First-principles data

compound & symmetry & system & functional & remark & result & measured \\
\hline
WMoIr₂Ni₄ & Amm2 & - & optB88-vdW & - & density of states within about 0.2 eV of the Fermi level 0.836 states/eV per atom & - \\
Ba₂Pt₂Pd₂P₃ & I-4m2 & - & DFT (r2SCAN) & - & density of states within about 0.2 eV of the Fermi level 0.385 states/eV per atom & - \\
ScGe2InTe5 & P3m1 & on the lattice of ScGe2BiTe5 & DFT (LDA) & doubtful: the gap is so narrow that the bands may be crossed or inverted & calculated band gap 0.11 eV & - \\
C10H6Cl2N2O4 & P-1 & +2% biaxial strain in the (001) plane & r2SCAN+D3(BJ) & - & longest distance from Cl to its first shell of neighbours 1.724 Å & - \\
Ni₅Mn₂Sb & I4/mmm & - & SevenNet-0 (machine-learned potential) & doubtful: it relaxed to a cell whose proportions differ from the given one's by over 8% & bulk modulus 167 GPa & - \\
chalcopyrite magnesium silicon arsenide & I-42d & (100) in-plane biaxial strain of -4.5% & DFT (LDA) & - & volume 22.1 Å³/atom & - \\
Sr₂MgO₂I₂ & C2/m & (001) in-plane biaxial strain of +1% & hybrid DFT (HSE06) & - & longest distance from Mg to its first shell of neighbours 1.910 Å; strain normal to the (001) plane -1.185 % & - \\
Cu₂MgGeTe₄ & I-4 & - & MACE-MPA-0+D3(BJ) (machine-learned potential) & - & bulk modulus 48 GPa & - \\
orthorhombic perovskite MgTiO3 & Pnma & - & DFT (r2SCAN) & - & bulk modulus 201 GPa & MgTiO3 (R-3): bulk modulus 161 GPa (single crystal, high-pressure single-crystal X-ray diffraction) \\
Ba₂MnO₃ & P-3m1 & P = 16 GPa & SCAN & - & largest spin moment on one atom 4.490 μB & - \\
C24H16F4I2N2 & P-1 & +2.4% uniaxial strain along [010] & rVV10 & - & hole mass (harmonic mean over directions) 3.080 m_e; energy relative to the unstrained cell 0.230 meV/atom; uniaxial stress, positive in tension 0.148 GPa & - \\
Sr₂ZnGa & R3m & - & DFT (r2SCAN) & - & density of states within about 0.2 eV of the Fermi level 0.884 states/eV per atom; mean Fermi velocity 3.329 10⁵ m/s & - \\
Ga₄Al₃P₃Sb₄ & R3m & (0001) in-plane biaxial strain of -1.6% & DFT (PBEsol) & - & volume 24.5 Å³/atom & - \\
MgCd₂HgSe₄ & P3m1 & - & DFT (r2SCAN) & - & bulk modulus 51 GPa & - \\
silicon carbide & P-4m2 & - & HSEsol & - & calculated band gap 0.00 eV & SiC (phase not stated): band gap 2.3 eV (298 K, one of two polymorphs) \\
CaGe₄O₄ & I4₁/amd & - & DFT (LDA) & - & calculated band gap 0.32 eV & - \\
HgZn₄Te₅ & R3m & uniaxial strain ∥ [0001]: +2% & Stillinger-Weber (force field) & - & volume 29.6 Å³/atom & - \\
FeCo₂Al₄ & I4/mmm & - & r2SCAN-L & - & density of states within about 0.2 eV of the Fermi level 0.335 states/eV per atom; largest spin moment on one atom 0.691 μB & - \\
TaW₇ & I4/mmm & - & DFT (PBEsol) & - & density of states within about 0.2 eV of the Fermi level 0.382 states/eV per atom; shear modulus (Hill average) 146.3 GPa; Young's modulus (Hill average) 379.1 GPa; elastic constant C11 496.1 GPa; elastic constant C12 233.6 GPa; elastic constant C13 202.1 GPa & - \\
SnGeCSi₅ & P222 & uniaxial strain ∥ [001]: +1.5% & PET-MAD-S 1.6 (machine-learned potential) & - & volume 19.0 Å³/atom & - \\
Lu2SeO5 & Aem2 & - & DFT (PBEsol) & doubtful: it includes the strain energy of another functional's geometry & formation energy -2.51 eV/atom & - \\
CaLaIrNi & Amm2 & - & hybrid DFT (HSE06) & - & calculated band gap 0.00 eV & - \\
SrCaPd₂O₆ & Amm2 & uniaxial strain ∥ [010]: -2.4% & DFT (r2SCAN) & - & longest distance from Pd to its first shell of neighbours 2.039 Å; mean transverse strain 0.586 % & - \\
Hf2Ag & Cmmm & - & DFT (LDA) & - & density of states within about 0.2 eV of the Fermi level 1.247 states/eV per atom & - \\
SnGe₃S₄ & Pmmm & P = 1.5 GPa & DFT (LDA) & - & density of states within about 0.2 eV of the Fermi level 0.033 states/eV per atom & - \\
RhNi₇ & Fm-3m & (001) in-plane biaxial strain of -2.4% & DFT (PBEsol) & - & volume 10.7 Å³/atom & - \\
ytterbium(II) iodide & Pnnm & sheared by +1.8% between the [001] and [100] axes & EV93 & - & onset of strong absorption (10 per μm) 5.050 eV; reflectance at 589 nm 11.29 %; refractive index at 589 nm 2.012; extinction coefficient at 589 nm 0.000; refractive index at 193 nm 2.392; extinction coefficient at 193 nm 1.607 & - \\
α-tin selenide & Pnma & sheared by +1.2% between the [100] and [010] axes & r2SCAN+rVV10 & - & mean distance to the nearest neighbour 2.755 Å; shortest distance from Se to its first shell of neighbours 2.755 Å; longest distance from Se to its first shell of neighbours 2.776 Å & - \\
NbMo₆Cr & Cmmm & - & HISS & - & calculated band gap 0.00 eV & - \\
PbCd₂Se₂Te & P3m1 & - & PET-OMAD-S (machine-learned potential) & - & formation energy -0.41 eV/atom & - \\
Ga₂TeS & R3m & -3% [1-100] uniaxial strain, lateral dimensions fixed & rev-vdW-DF2 & doubtful & hole mass (harmonic mean over directions) 0.275 m_e & - \\
tetragonal strontium titanate & I4/mcm & (110) in-plane biaxial strain of +1.5% & WC & - & volume 12.1 Å³/atom & unstrained SrTiO3 (I4/mcm): volume 11.84 Å³/atom (diffraction) \\